Calculated properties

When HfNb intermetallic (space group No. 221) is calculated with PET-OMAD-S (machine-learned potential), the E_f is 0.11 eV/atom.
When TbNi2Sn2 intermetallic (space group No. 129) is calculated with DFT-PBE, the E_f is -0.49 eV/atom.
When Ti2IrPtSi4 (space group Pm) is calculated with DFT-PBE (remark: doubtful: it includes the strain energy of another functional's geometry), the E_f is -0.55 eV/atom.
We ran RPBE on the cadmium manganese titanium oxide CdMnTi2O6 (space group No. 148) (R-3 site ordering, fraction of unlike pairs = 0%) (remark: not the ground state) and found that its E_f is -2.32 eV/atom.
When Al2PSb (space group No. 115) is calculated with DFT-r2SCAN, the E_f is -0.44 eV/atom.
When Zr4CP4 (space group No. 139) is calculated with PET-OMAD-S (machine-learned potential), the E_f is -0.57 eV/atom.
We ran MACE-MPA-0+D3(BJ) (machine-learned potential) on MgSiP2O8 (space group No. 38) and found that its E_f is -2.50 eV/atom.
We ran TPSS on Ti3NbSi2Ge2 (space group No. 47) (remark: doubtful: it includes the strain energy of another functional's geometry) and found that its E_f is -0.50 eV/atom.
We ran PBE+U on La8Ni3MnO17 (space group C2) and found that its E_f is -3.09 eV/atom.
When MnCoNi intermetallic (space group No. 156) is calculated with DFT-PBE (remark: doubtful: it includes the strain energy of another functional's geometry), the E_f is 0.10 eV/atom.
Experiment gives CeO2 (cerianite, Fm-3m) a formation enthalpy of -1088.7 kJ/mol (298.15 K). We ran MACE-MPA-0 (machine-learned potential) on CeO2 (space group I41/amd) and found that its E_f is -3.47 eV/atom.
When La3FeAl2O9 (space group P4/mmm) is calculated with PW91 (remark: doubtful: it includes the strain energy of another functional's geometry), the E_f is -2.99 eV/atom.
We ran PW91 on a nanosheet of hafnium niobium selenide Hf3NbSe8 (remark: doubtful: it includes the strain energy of another functional's geometry) and found that its E_f is -1.20 eV/atom.
When CSi3O8 (space group No. 42) is calculated with DFT-PBE (remark: doubtful: it includes the strain energy of another functional's geometry), the E_f is -2.12 eV/atom.
When CdCl2 (C19, R-3m) is measured, the formation enthalpy is -391.5 kJ/mol (298.15 K). We ran AM05 on cadmium chloride (CdCl2) (space group No. 136) (remark: doubtful: it includes the strain energy of another functional's geometry) and found that its E_f is -1.00 eV/atom.
In the lab, LiNbO3 (rhombohedral, R3c) shows a formation enthalpy of -1342 kJ/mol (powder, 298 K, oxide melt solution calorimetry with thermochemical cycle). We ran DFT (LDA) on lithium niobate (LiNbO3) (space group No. 15) (remark: doubtful: it includes the strain energy of another functional's geometry) and found that its E_f is -2.75 eV/atom.
We ran PET-OMat-S (machine-learned potential) on niobium-germanium (Nb3Ge) (space group No. 221) and found that its E_f is -0.18 eV/atom.
Experimentally, HfN (Fm-3m) has a formation enthalpy of -374 kJ/mol (298 K). We ran DFT-PBE on zincblende hafnium nitride and found that its E_f is -1.40 eV/atom.
We ran PBE+D3(BJ) on Sn2S3Se (space group No. 156) and found that its E_f is -0.21 eV/atom.
We ran MACE-MPA-0 (machine-learned potential) on CoAuAl3 intermetallic (space group No. 156) and found that its E_f is -0.45 eV/atom.
When the manganese copper cobalt germanide Mn2CuCoGe2 (space group No. 187) is calculated with DFT-PBE, the E_f is -0.08 eV/atom.
We ran DFT (LDA) on the scandium indium gallium nitride ScIn2GaN4 (space group No. 156) and found that its E_f is -0.75 eV/atom.
When K2Hg3Ge2Se8 (space group No. 5) is calculated with PBE+D3(BJ) (remark: doubtful: it includes the strain energy of another functional's geometry), the E_f is -0.49 eV/atom.
We ran DFT-PBEsol on the scandium indium nitride ScInN2 (space group No. 123) and found that its E_f is -0.92 eV/atom.